According to DFT-HSE06, α-Hf2O(PO4)2 (C2/m) has a computed minimum direct energy gap of 6.98 eV.
As measured, Na2GeO3 (Cmc21) has a density of 3.31 g/cm³ (orthorhombic). According to DFT-HSE06, orthorhombic Na2GeO3 (sodium metagermanate) (Cmc21) has a computed minimum direct energy gap of 5.16 eV, a crystal density of 3.31 g/cm3 and an E_hull (compound itself excluded from the hull) of -62 meV atom⁻¹.
In experiments on KMgBi (P4/nmm), the band gap is 0.02 eV (single crystal, 5.2 K, scanning tunnelling spectroscopy). At the DFT-HSE06 level, tetragonal KMgBi (P4/nmm) shows a computed minimum direct energy gap of 1.05 eV.
According to r2SCANh, cubic Ba3WO6 (tribarium tungstate) (Fm-3m) has a computed minimum direct energy gap of 3.99 eV, a computed band gap with SOC of 3.93 eV, a crystal density of 6.67 g/cm3 and an E_hull (compound itself excluded from the hull) of 107 meV atom⁻¹.
According to DFT-HSE06, rhombohedral ordered Sn0.25Si0.75Te (R3m) has a computed minimum direct energy gap of 0.26 eV.
According to DFT-HSE06, cubic ordered Mg0.75Cd0.25S (P-43m) has a computed minimum direct energy gap of 3.77 eV and a computed band gap with SOC of 3.74 eV.
At the r2SCAN+U level, monoclinic Na3Cu2FeO6 (C2/m) shows a computed minimum direct energy gap of 0.81 eV.
Experiment gives CdSiAs2 (I-42d) a band gap of 1.6 eV (chalcopyrite, 298 K). According to DFT-r2SCAN, chalcopyrite cadmium silicon diarsenide (I-42d) has a computed minimum direct energy gap of 1.07 eV.